Calculated properties

Formula & Symmetry & System & Theory & Work function φ [eV] & measured \\
\hline
As$_{2}$Zr$_{3}$ & #62 & (001) slab, film 10.1 angstroms in thickness & DFT-LDA & 4.17 & - \\
Ag$_{2}$GeSr$_{2}$ & - & thin film exposing the (010) face, about 12 Å thick, orientation given in the ordered crystal's axes, with cadmium in place of the outermost silver & GGA-PBEsol & 2.98 & - \\
BiPt$_{2}$Sn & #187 & (11$\bar{2}$0) slab, film 4.2 angstroms in thickness & r²SCAN & 4.16 & - \\
Cr$_{2}$V$_{3}$W$_{3}$ & - & thin film exposing the (010) face, ~8 Å thick ({110} of the parent tetragonal lattice), outermost V replaced by Ta & HSE12s & 4.98 & - \\
La$_{4}$Sc & #139 & (110) slab, film 10.2 angstroms in thickness & HSE & 2.66 & - \\
Zr2Mo3Ge4 & P21/c & (100) surface, 12.8 Å film & r²SCAN & 4.49 & - \\
FeRh5Ga4 & P4/mmm & (110) surface, 8.4 Å film & r2SCAN+rVV10 & 4.97 & - \\
rocksalt InSe & #225 & (001) slab, film 14.5 angstroms in thickness & vdW-DF-cx & 4.37 & InSe (R3m): work function 4.5 eV ((001) face, XPS secondary-electron cutoff) \\
Ir$_{4}$Ni$_{5}$ & #139 & (110) slab, film 16.5 angstroms in thickness & vdW-DF2 & 5.09 & - \\
NTi$_{2}$Zn & - & thin film exposing the (10$\bar{1}$0) face, thickness ≈ 13 Å, Hf substituted for the outermost Ti & r²SCAN & 3.85 & - \\
Cu$_{2}$NiSn$_{4}$ & #12 & (010) slab, film 10.3 angstroms in thickness & TM & 4.42 & - \\
Ni$_{3}$Pd & #123 & (110) slab, film 3.6 angstroms in thickness & r²SCAN & 4.96 & - \\